With r2SCAN+rVV10, we obtain for β-TeO₂ (Pbca) a Bader partial charge averaged over Te sites of 2.42 e and a Bader partial charge averaged over O sites of -1.21 e.

Calculations on PdCuAu4 (C2/m) with DFT (r2SCAN) yield a L* (CIELAB colour) of 83, an a* value of 1, a b* of 9 and a C* of 9.

With DFT (r2SCAN), we obtain for Ni₂FeS₄ (Imma) a volume per atom of 15 A^3/atom. Experimentally, Ni2FeS4 (Fd-3m) has a volume of 15.14 Å³/atom (diffraction).

With DFT (r2SCAN), we obtain for Pd₅Zn (Cmmm) a C11 of 202 GPa, a C12 of 164 GPa, a C13 of 163 GPa, a C22 of 214 GPa, a C23 of 154 GPa and a C33 of 213 GPa.